Calculated properties

Task: estimate the HSE06@PBE result for sinoite (disilicon dinitride oxide) (+2.4% (001) biaxial strain, out-of-plane dimension fixed).
Answer: computed direct band gap 6.111 eV

Task: estimate the GW (G₀W₀@PBE) result for rhombohedral barium titanate.
Answer: computed direct band gap 4.220 eV
Experimentally, BaTiO3 (P4mm) has a smallest direct gap of 3.05 eV (298 K, optical absorption).

Task: estimate the mBJ result for SrAl2SnO6 in R32.
Answer: computed direct band gap 2.075 eV

Q: What does GW (G₀W₀@PBE) give for layered hexagonal scandium nitride?
A: The computed direct band gap is 2.140 eV.
In experiments on ScN (rock-salt, Fm-3m), the smallest direct gap is 2.1 eV.

Task: estimate the HSE06@PBE result for a sheet of GeBrI.
Answer: computed direct band gap 3.510 eV

Q: What does PBE+D3(BJ) give for Cd2SSe in P3m1 (-3.6% (0001) biaxial strain, out-of-plane dimension fixed)?
A: The computed direct band gap is 0.769 eV.

Task: estimate the HSE06@PBE result for LaLuAl2O6 in P4/mmm.
Answer: computed direct band gap 5.148 eV

Q: What does GFN1-xTB (tight binding) give for a 2D sheet of molybdenum disulfide?
A: The computed direct band gap is 1.413 eV.

Task: estimate the PBE result for CdGeNP in P3m1 (on the lattice of CdGeNAs) (remark: doubtful: the gap is so narrow that the bands may be crossed or inverted).
Answer: computed direct band gap 0.127 eV

Q: What does HSE06@PBE give for monoclinic sodium hydroxide?
A: The computed direct band gap is 4.581 eV.

Q: What does GLLB-SC give for GeSi5C6 in P3m1 ([11-20] axis strained uniaxially by +1.5%)?
A: The computed direct band gap is 4.184 eV.

Task: estimate the HSE06 result for In7GaTeSe7 in P3m1.
Answer: computed direct band gap 0.929 eV

Q: What does PBE0@PBE give for wurtzite CdTe in P63mc?
A: The computed direct band gap is 2.203 eV.
In experiments on CdTe (P63mc), the band gap is 1.47 eV (film, UV-Vis absorption).

Q: What does HSE06@PBE give for cubic BaSnO3 in Pm-3m (+0.5% uniaxial strain along [001])?
A: The computed direct band gap is 2.907 eV.
As measured, unstrained BaSnO3 (cubic perovskite, Pm-3m) has a smallest direct gap of 3.1 eV (single crystal, optical transmission).

Task: estimate the r²SCANh result for ScInN2 in Pm (+3% uniaxial strain along [100]).
Answer: computed direct band gap 2.655 eV

Task: estimate the GW (G₀W₀@PBE) result for Sc2AlN3 in P-3m1 ([0001] axis strained uniaxially by -0.8%) (remark: doubtful: the result may have an error that comes from the set-up or the analysis).
Answer: computed direct band gap 2.955 eV

Q: What does HSE03 give for Sc2InGaO6 in R3 ([1-100] axis strained uniaxially by +3%)?
A: The computed direct band gap is 4.582 eV.

Q: What does HSE06@PBE give for Li2TaNbO6 in R3 (+0.75% (0001) biaxial strain)?
A: The computed direct band gap is 6.020 eV.

Task: estimate the PBE result for a 2D sheet of W2SSe3.
Answer: computed direct band gap 1.697 eV

Q: What does revTPSS give for gamma-triphosphorus pentanitride in Imm2 (at 6 GPa)?
A: The computed direct band gap is 3.283 eV.

Task: estimate the rVV10 result for GaB3N2As2 in Pmm2.
Answer: computed direct band gap 1.063 eV

Q: What does GW (G₀W₀@PBE) give for B3AlN4 in P3m1?
A: The computed direct band gap is 6.647 eV.

Q: What does HSE06@PBE give for PbGeO3 in Cm (+2% uniaxial strain along [100], other dimensions held)?
A: The computed direct band gap is 1.239 eV.

Task: estimate the HSE06@PBE result for ZrSi4C5 in P3m1.
Answer: computed direct band gap 1.373 eV